Calculated properties

LiGeBiSe<sub>3</sub> (Pm) by PBEsol -> volume 23.3 Å³/atom
Tl2MnGeTe4 (I-42m) by r2SCAN -> elastic Debye temperature 138.4 K
AgMnO<sub>2</sub> (P-1) by LDA+U -> net magnetic moment 0.00 μB/atom
Sc<sub>4</sub>N<sub>2</sub>Se<sub>3</sub> (C2/m) by PBEsol -> volume 18.6 Å³/atom
Ca<sub>2</sub>MnSe<sub>3</sub> (Cmcm), spins antiparallel between neighbouring (001) planes by MGGAC -> largest spin moment on one atom 4.363 μB
GeSi<sub>5</sub> (P3m1), uniaxial [11-20] strain of -1.2% by PBEsol -> energy relative to the unstrained cell 1.547 meV/atom, uniaxial stress, positive in tension -2.002 GPa
RbCrSe<sub>2</sub> (R-3m) by DD-PBE0 (remark: doubtful: the step to a band edge, which was taken from another method's bands, may not hold here) -> calculated band gap 1.50 eV
Co<sub>3</sub>RuNi<sub>4</sub>Si<sub>4</sub> (Cc) by HSE06 (remark: doubtful: the cells may be in different spin or electronic states, so their differences needn't come from the stated change) -> density of states within about 0.4 eV of the Fermi level 0.483 states/eV per atom
MnAl (Pm-3m), uniaxial [111] strain of +1.5%, laterally clamped by HSE06 -> net magnetic moment 1.65 μB/atom
PdAuGa2 (P4/mmm) by mBEEF (remark: doubtful) -> mean Fermi velocity 10.05 10⁵ m/s
Ba<sub>2</sub>CaSe<sub>3</sub> (P-3m1), same cell size and shape as Ba<sub>2</sub>CaS<sub>3</sub> by r²SCAN0 -> calculated band gap 3.41 eV
C16H8N2 (P-1) by r²SCAN+D3(BJ) -> lattice constant b 8.303 Å, lattice constant c 9.014 Å, density 1.444 g/cm³, mean distance to the nearest neighbour 1.170 Å, shortest distance from H to its first shell of neighbours 1.081 Å, longest distance from H to its first shell of neighbours 1.083 Å; vs measured: a = 3.798, b = 8.391, c = 9.099 Å (103 K, X-ray diffraction, on the paper's own axes)